Simulation summary

PbCd₂Rh (Fm3̄m, no. 225) / Meep, on r²SCAN / wire-grid extinction ratio at 193 nm 7.3 dB / wire-grid transmittance at 193 nm 27 %
KBBF (KBe₂(BO₃)F₂) (R32, no. 155) / r²SCAN+rVV10 / shear modulus 42 GPa / Young's modulus 101 GPa
CaSc9ZrO15(BO3) (P63/m) / r2SCAN meta-GGA / lattice thermal conductivity in its best direction at 300 K by the Boltzmann equation in r2SCAN 3.55 W/(m K)
cubic barium zirconate / r²SCAN's bands fitted to HSE06's (with spin-orbit coupling) / band gap of the bands used, in HSE06 with spin-orbit coupling 4.66 eV
GaAgTeSe (Cc, no. 9) / Boltzmann equation in r²SCAN+rVV10 / share of the lattice thermal conductivity that is tunnelling between modes at 300 K by the Boltzmann equation in r2SCAN 10.65 % / ratio of the best direction's lattice thermal conductivity to the worst's at 300 K by the Boltzmann equation in r2SCAN 1.08 / lattice thermal conductivity in its worst direction at 300 K by the Boltzmann equation in r2SCAN 0.92 W/(m K) / mean width of the phonons, as a share of their frequency, at 300 K by the Boltzmann equation in r2SCAN 4.26 % / mean lattice thermal conductivity at 300 K by the Boltzmann equation in r2SCAN 0.95 W/(m K)
HgMgSe₂ (110) surface (I4̄2d, no. 122) / r²SCAN+rVV10 / ionization potential 6.1 eV
Al₄CuCe (Cmcm, no. 63) / r2SCAN meta-GGA / magnetic moment 0.0 μB/atom
Tl₂Pd₃Sr (P6/mmm, no. 191) / r2SCAN meta-GGA / density 10.30 g/cm³ / energy above competing phases 23 meV/atom / cohesive energy 3.50 eV/atom / states at Fermi level 0.24 per eV per atom
BiCa₂F (P4/nmm, no. 129) / r2SCAN meta-GGA / volume 26 Å³/atom
Sn₂AgTh (P4/mmm, no. 123) / r2SCAN meta-GGA / bulk modulus 80 GPa
CdKGeAs₂ (P1̄, no. 2) / r2SCAN meta-GGA / volume 27 Å³/atom [observed: volume = 26.13 Å³/atom (173 K, diffraction)]
tin dioxide (SnO₂) (P3₁21, no. 152) / r2SCAN meta-GGA / density 5.00 g/cm³ / energy above competing phases 421 meV/atom / cohesive energy 4.43 eV/atom [observed: SnO2 (P42/mnm): density = 6.95 g/cm³ (298 K); SnO2 (tetragonal, P42/mnm): cohesive energy = 4.77 eV per atom (atomization enthalpy at 298 K, thermochemical cycle)]
rock-salt GaN (Fm-3m) / r2SCAN meta-GGA / volume 9 Å³/atom [observed: GaN (P63mc): volume = 11.52 Å³/atom (diffraction)]
BiAuNa (F4̄3m, no. 216) / the bands' velocities (r²SCAN, with PBEsol's spin-orbit correction) / plasma energy in r2SCAN, with any correction for spin-orbit coupling 4.18 eV
Sn₅AuAs₄ (001) surface (I4/mmm, no. 139) / r2SCAN meta-GGA / surface energy 0.3 J/m2
W3Mn20C6 (R-3m) / r2SCAN meta-GGA / bulk modulus 144 GPa